Q: What does HSE06+D3 give for Ag2In2Se3S (space group C2)?
A: The magnetic moment is 0.00 μB per atom.

Task: estimate the the study of a defect (r²SCAN, against HSE06's band edges) result for Pd on Ga's site in Sr3Ga2O6 (space group I4/mmm).
Answer: defect's formation energy in mid-gap, under the growth that favours it 0.81 eV

Task: estimate the the study of a defect in HSE06 (with r²SCAN's lattice and size correction) result for a Nb_Mg center in Mg6Se5S (space group C2/m).
Answer: defect's donor level by HSE06, below the conduction-band bottom 1.10 eV and defect's deepest level by HSE06, from the nearer band edge 1.10 eV

Task: estimate the HSEsol result for Sc23MoSe24S24 (space group P1).
Answer: density 4.34 g/cm³ and energy above competing phases 86 meV/atom

Q: What does DFT-HSE06 give for scheelite HfGeO4?
A: The calculated least direct gap is 6.40 eV, the calculated band gap with spin-orbit coupling is 6.22 eV, the density is 8.46 g/cm³ and the energy above competing phases is -17 meV/atom.

Task: estimate the r²SCAN+rVV10 result for Aurivillius-phase Bi2W2O9 (space group Pbcn).
Answer: density 8.95 g/cm³, energy above competing phases -5 meV/atom and cohesive energy 5.69 eV/atom

Q: What does DFT-r2SCAN give for RbLa2Se3 (space group P6_3/mmc)?
A: The shear modulus is 23 GPa and the Young's modulus is 59 GPa.

Task: estimate the DFT-r2SCAN result for the (121) La2Pd3Cd surface (space group Pmc2_1).
Answer: surface energy 1.02 J/m²

Task: estimate the DFT-HSE06 result for Fe8PtGa7Te8O48 (space group P312).
Answer: volume 10.6 Å³ per atom

Task: estimate the r²SCAN+D4 result for AuI (space group P42/ncm).
Answer: magnetic moment 0.00 μB per atom

Q: What does DFT-r2SCAN give for the (102) Hf3V2Ga6 surface (space group Pmmn)?
A: The surface energy is 1.76 J/m².

Task: estimate the DFT-r2SCAN result for the (010) surface of CdZn2S3 (space group Cc).
Answer: ionization energy 6.22 eV

Q: What does DFT-r2SCAN give for TiMnIr2 (space group P4/mmm)?
A: The shear modulus is 110 GPa and the Young's modulus is 286 GPa.

Q: What does DFT-r2SCAN give for GdIr (space group Cmcm)?
A: The bulk modulus is 107 GPa.

Task: estimate the r²SCAN+rVV10 result for SrUF6 (space group Fm-3m) (remark: the magnetic order is undecided).
Answer: magnetic moment 0.25 μB per atom

Q: What does r²SCAN+U give for K2Fe2O(BO3)2 (space group P321)?
A: The largest atomic moment is 3.71 μB, the magnetisation is 0.00 T and the lead of parallel spins over the best other order is -140 meV per magnetic atom.

Q: What does GW (G0W0@r²SCAN) give for Na3BN2 (space group P21/c)?
A: The calculated band gap is 4.03 eV.

Q: What does DFT-r2SCAN give for Sc5Ga2Sb (space group Cmcm)?
A: The mean surface energy of the equilibrium shape is 1.32 J/m², the share of the equilibrium shape on its main form of face is 21 %, the flatness of the equilibrium shape is 1.096, the elongation of the equilibrium shape is 1.04, the sphericity of the equilibrium shape is 0.96 and the formation energy of a 5 nm particle is -0.533 eV per atom.

Task: estimate the DFT-r2SCAN result for La2Zn17 (space group R-3m).
Answer: shear modulus 61 GPa and Young's modulus 148 GPa

Q: What does RPA, on RPBE's structures give for the (111) L12 TiPd3 surface?
A: The adsorption energy of H in the RPA is -0.61 eV.

Task: estimate the DFT-r2SCAN result for CoNiSi4 (space group R-3m).
Answer: mean energy of a set of vacancies 1.90 eV

Q: What does the study of adsorption in HSE06 (starting from r²SCAN+rVV10's structures) give for the (102) ordered Cd0.5Zn0.5Te surface (space group I-42d)?
A: The adsorption energy of CO by HSE06 is -0.16 eV.

Task: estimate the DFT-r2SCAN result for ferrite (Fe).
Answer: magnetic moment 2.65 μB per atom
Measurements on Fe (Im-3m) find a saturation moment per atom of 2.2 μB (bcc).

Task: estimate the DFT-r2SCAN result for V2Ru3In (space group P-3m1).
Answer: density 9.99 g/cm³, energy above competing phases 71 meV/atom, cohesive energy 5.34 eV/atom and states at Fermi level 0.72 per eV per atom

Q: What does DFT-r2SCAN give for the (10-10) SrCo2Al9 surface (space group P6/mmm) (nonmagnetic calculation)?
A: The work function is 3.58 eV.

Q: What does a hydrogen-like model (on r²SCAN+rVV10's band mass) give for interstitial Sb in BiSb7Te12 (space group C2/m) (remark: a hydrogen-like estimate)?
A: The defect's donor level by HSE06, below the conduction-band bottom is 0.00 eV.

Task: estimate the DFT-r2SCAN result for the (001) tetragonal GdC2 surface (remark: on (001), N next to Gd, H to C).
Answer: barrier to splitting gaseous NH3 in r2SCAN 0.45 eV, barrier to splitting adsorbed NH3 in r2SCAN 1.20 eV, transition-state energy for splitting NH3 in r2SCAN 0.45 eV and energy of NH3's fragments side by side in r2SCAN 0.38 eV

Task: estimate the DFT-r2SCAN result for Heusler Co2NbAl (space group Fm-3m).
Answer: surface energy of the lowest termination of the easiest face 2.58 J/m²

Task: estimate the DFT-r2SCAN result for the (100) β-NaGaO2 surface.
Answer: adsorption energy of CO on a metal or metalloid ion -0.33 eV

Q: What does DFT-r2SCAN give for Ni8Ge (space group I4/mmm)?
A: The mean energy of a set of vacancies is 1.21 eV.

Q: What does r²SCAN, against HSE06's band edges give for a H_i center in o-HfO2 (space group Pca2_1)?
A: The defect's donor level, below the conduction-band bottom is 2.18 eV, the defect's acceptor level, above the valence-band top is 3.90 eV, the defect's deepest level, from the nearer band edge is 2.18 eV and the formation energy of interstitial H⁺ at the valence-band top, from H2 gas is -1.76 eV.

Task: estimate the DFT-HSE06 result for HgCd2SeS2 (space group Imm2).
Answer: calculated least direct gap 1.21 eV and calculated band gap with spin-orbit coupling 1.17 eV